Simulation summary

Calculations on Cu2 Se1 (Pn-3m) with PBEsol+D3(BJ) yield an atomic volume of 22.4 Å³ per atom. Experiment gives Cu2 Se1 (F-43m) a volume of 16.60 Å³/atom (diffraction).
With WC, we obtain for Ga2 O3 (C2/m) (constrained to the Al2O3 lattice) a computed band gap Eg of 2.91 eV. Measurements on unstrained Ga2 O3 (beta, monoclinic, C2/m) find a band gap of 4.6 eV (powder, 300 K, diffuse reflectance).
Calculations on DyY (R-3m) with DFT (LDA) yield a total magnetic moment per atom of 2.35 μB per atom.
Calculations on Al1 As3 Ga1 In1 (Imm2) with GW (G₀W₀@PBE) yield a computed minimum direct band gap of 0.972 eV.
With DFT-PBEsol, we obtain for rock-salt ZrN (Fm-3m) (+2.25% uniaxial strain along [001], other dimensions held) a mean nearest-neighbour distance of 2.277 angstrom, a shortest N–neighbor distance in the first coordination shell of 2.277 angstrom and a maximum first-shell bond length around nitrogen of 2.328 angstrom.
Calculations on pyrite-type SiP2 (Pa-3) with DFT-PBEsol yield an atomic volume of 15.4 Å³ per atom. Measurements on it find a volume of 15.36 Å³/atom (diffraction).
With DFT-PBEsol, we obtain for As1 Ga5 P4 (R3m) (uniaxially strained by -1.6% along [1-100]) an average lateral strain of 0.377 %.
With PBE+D3(BJ), we obtain for Mg2PI (R3m) a bulk elastic modulus of 29 GPa.
Calculations on Cd2 S1 Se1 (P4/mmm) with DFT-r2SCAN (remark: doubtful: so small a gap may close between the k-points) yield a computed band gap Eg of 0.08 eV.
Calculations on Al2CTe (R3m) (+3% shear strain between [1-100] and [0001]) with PET-OMat-S (machine-learned potential) yield a total energy per atom referenced to zero strain of 0.988 meV/atom and a shearing stress of 0.571 GPa.
Calculations on Al1 V1 (P-6m2) ((0001)-plane biaxial strain: +4.5%) with DFT-PBEsol (remark: without LO-TO splitting) yield a highest-frequency Γ mode without LO–TO splitting of 369 cm-1.
With DFT-PBE, we obtain for a free-standing 2D crystal of Hf1 S1 Se3 Sn1 (biaxially strained in plane by +3%) (remark: doubtful) an EA of 5.68 eV.